Simulation summary

GW (G₀W₀@PBE) predicts that wurtzite SiGe has a computed smallest direct gap of 0.769 eV.
HSE06@PBE predicts that Ba2ZrPbO6 (space group P4/mmm) (biaxial ε_∥ = -1.2%, (001) plane) has a computed smallest direct gap of 2.393 eV.
PBEsol gives Ag5PS4Cl2 (space group Amm2) (biaxial ε_∥ = -0.8%, (010) plane) a computed smallest direct gap of 1.491 eV.
GW (G₀W₀@PBE) predicts that LuYO3 (space group P3m1) (remark: doubtful) has a computed smallest direct gap of 4.418 eV.
HSE06@PBE gives Mg3HgS2Se2 (space group Cm) (in the Cd3HgS2Se2 lattice) a computed smallest direct gap of 1.975 eV.
PBE0@PBE gives InTaO4 (space group Cmmm) (biaxial ε_∥ = -1%, (100) plane) a computed smallest direct gap of 5.009 eV.
Measurements on Al3GaO6 (alloy, R-3c) find a band gap of 7.88 eV (film, XPS energy-loss onset). SCAN predicts that Al3GaO6 (space group R3) (remark: doubtful: the cell isn't fully relaxed) has a computed smallest direct gap of 5.839 eV.
In the lab, TiO2 (anatase, I41/amd) shows a smallest direct gap of 3.5 eV. PBE predicts that TiO2 (space group P6_222) has a computed smallest direct gap of 3.439 eV.
HSE06@PBE predicts that InGa3S4 (space group P3m1) (uniaxial strain ∥ [1-100]: +3%, transverse dimensions constant) has a computed smallest direct gap of 1.714 eV.
PBE0@PBE gives Ca2WMoO8 (space group C2) a computed smallest direct gap of 5.834 eV.
Measurements on MgGeN2 (Pna21) find a band gap of 4.28 eV (film, optical transmittance). r²SCAN gives MgGeN2 (space group P3m1) (biaxial ε_∥ = -1%, (0001) plane) a computed smallest direct gap of 0.692 eV.
PBEsol gives Hf2ZrTiO8 (space group I-42m) (uniaxial [110] strain of -1%) a computed smallest direct gap of 3.435 eV.